DFT results

Calculations on Li2CuClBr2 [P3m1] with PBE+D3(BJ) yield a formation energy from the elements of -1.27 eV per atom.

Calculations on trigonal ScBN2 [P3m1] with PET-OMAD-S (machine-learned potential) yield a formation energy from the elements of -0.83 eV per atom.

With GGA-PBE, we obtain for hexagonal MgMn6Ga6 [P6/mmm] (remark: doubtful: it includes the strain energy of another functional's geometry) a formation energy from the elements of -0.04 eV per atom.

With DFT-LDA, we obtain for SnSiS4 [I-4] a formation energy from the elements of -0.59 eV per atom.

Calculations on tetragonal Hg4ZnS5 [I-4m2] with GGA-PBE yield a formation energy from the elements of -0.25 eV per atom.

Calculations on rhombohedral Zn4Sn2SiGeO12 [R3] with RPBE (remark: doubtful: it includes the strain energy of another functional's geometry) yield a formation energy from the elements of -1.44 eV per atom.

Calculations on hexagonal ZnY6Ag [P-6m2] with SevenNet-l3i5 (machine-learned potential) yield a formation energy from the elements of -0.05 eV per atom.

With MACE-MPA-0 (machine-learned potential), we obtain for Heusler Co2MnSi a formation energy from the elements of -0.45 eV per atom. In experiments on it, the formation enthalpy is -169 kJ/mol, or -0.439 eV per atom (at 298 K, by direct synthesis calorimetry).

Calculations on rutile SnO2 with GGA-PBE yield a formation energy from the elements of -1.64 eV per atom. Experiment gives it a formation enthalpy of -581 kJ/mol, or -2.01 eV/atom (tetragonal, 293 K).

Calculations on orthorhombic PtNiGeSi [Pmn21] with GGA-PBEsol yield a formation energy from the elements of -0.54 eV per atom.

Calculations on rhombohedral MnCoNi6 [R-3m] with GGA-PBEsol yield a formation energy from the elements of 0.08 eV per atom.

Calculations on Cu2Tl2SSe3 [C2] with PET-OMat-S (machine-learned potential) yield a formation energy from the elements of -0.23 eV per atom.